Simulation summary

Formula & Space group & System & Method & Remark & Volume [Å³ per atom] & expt. \\
\hline
ZnS & P3m1 & +2% biaxial strain in the (10-10) plane & PBEsol & - & 19.6 & unstrained ZnS (10-layer polytype, P63mc): volume = 19.76 Å³/atom (diffraction) \\
LaCoSi₂ & Cmcm & - & PBEsol & - & 17.4 & - \\
VMnFeZn & F-43m & - & PBEsol & doubtful & 11.6 & - \\
SiH₈ & I-4m2 & - & PET-OMAD-S+D3(BJ) (machine-learned potential) & - & 9.7 & - \\
TiVO₄ & I-4m2 & -0.75% (001) biaxial strain & PBEsol & - & 10.9 & - \\
Cu₃TaS₃Te & R3m & uniaxially strained by +1% along [1-100] & PBEsol & - & 21.4 & - \\
CoGe₄ & P3₁21 & - & r²SCAN+rVV10 & - & 16.0 & - \\
Pt10NiPd & P2/m & - & CHGNet 0.3.0 (machine-learned potential) & doubtful: it relaxed to a cell whose proportions differ from the given one's by over 8% & 15.6 & - \\